1. monoclinic C$_{6}$At$_{6}$ (space group P2$_{1}$/c): SCAN+rVV10 cell volume per atom 26 A^3/atom
2. monoclinic SrAuSe$_{2}$ (space group C2/m): hybrid DFT (HSE06) (remark: doubtful: the cells may differ in a second way, such as a distortion that only some of them made, so their differences needn't come from the stated change) cell volume per atom 27 A^3/atom
3. hexagonal UHg$_{2}$ (space group P6/mmm): BEEF-vdW cell volume per atom 25 A^3/atom [measured: volume = 23.00 Å³/atom (diffraction)]
4. orthorhombic In$_{3}$Ga$_{3}$NSb$_{5}$ (space group Pmm2): DFT (r2SCAN) cell volume per atom 24 A^3/atom
5. cubic LiRu$_{3}$C (space group Pm-3m): MS-PBEl cell volume per atom 13 A^3/atom
6. monoclinic MoTa$_{2}$W$_{5}$ (space group Pm): hybrid DFT (HSE06) cell volume per atom 16 A^3/atom
7. rhombohedral Sn$_{5}$Ge$_{2}$Pb$_{3}$ (space group R3m): MACE-MPA-0 (machine-learned potential) cell volume per atom 35 A^3/atom
8. rhombohedral RbBrF$_{2}$ (space group R-3m): AM05 cell volume per atom 28 A^3/atom
9. Si3GeO8 (space group I-42m): rev-vdW-DF2 cell volume per atom 11 A^3/atom
10. trigonal CoNi$_{2}$CuSn$_{4}$ (space group P3m1): PET-MAD-S 1.6 (machine-learned potential) cell volume per atom 17 A^3/atom
11. tetragonal nickel titanium (space group P4/nmm): PET-OMat-S (machine-learned potential) cell volume per atom 14 A^3/atom [measured: TiNi (P21/m): volume = 13.70 Å³/atom (diffraction)]
12. trigonal PbMg$_{5}$S$_{6}$ (space group P3m1): PET-OMat-S (machine-learned potential) cell volume per atom 25 A^3/atom
13. monoclinic Y$_{5}$HfN$_{6}$ (space group C2/m): HSE12s cell volume per atom 14 A^3/atom
14. monoclinic TeSe$_{3}$O$_{8}$ (space group Pm), ε_[010] = +2%, uniaxial: rev-vdW-DF2 cell volume per atom 15 A^3/atom
15. orthorhombic CsRb$_{2}$CdF$_{5}$ (space group Immm), ε$_{biax}$ = -1.5% in the (100) plane: hybrid DFT (HSE06) cell volume per atom 21 A^3/atom
16. rhombohedral Ga$_{4}$B$_{3}$N$_{7}$ (space group R3): MACE-MPA-0 (machine-learned potential) cell volume per atom 9 A^3/atom
17. trigonal SrFeCr$_{2}$O$_{8}$ (space group P-3m1), ε_[11-20] = +2%, uniaxial: DFT (PBEsol) cell volume per atom 14 A^3/atom
18. tetragonal Ru$_{2}$Cu$_{7}$Al$_{3}$ (space group I-4m2): DFT (r2SCAN) cell volume per atom 12 A^3/atom
19. trigonal In$_{5}$GaP$_{6}$ (space group P3m1): DFT (r2SCAN) cell volume per atom 25 A^3/atom
20. YScAl2N4 (space group R3m): SevenNet-l3i5 (machine-learned potential) cell volume per atom 11 A^3/atom
21. rhombohedral Ti$_{3}$VC$_{2}$N$_{2}$ (space group R-3m): PET-OMAD-S (machine-learned potential) cell volume per atom 9 A^3/atom
22. orthorhombic W$_{2}$NiAg (space group Pmm2), at 4 gigapascals: EAM (force field) cell volume per atom 16 A^3/atom
23. monoclinic Ni$_{2}$AgCu$_{2}$Al$_{5}$ (space group C2/m), ε$_{biax}$ = +1.2% in the (010) plane: DFT (PBEsol) cell volume per atom 14 A^3/atom
24. trigonal InAlPAs (space group P3m1), ε_[1-100] = -1.5%, uniaxial: DFT (PBEsol) cell volume per atom 24 A^3/atom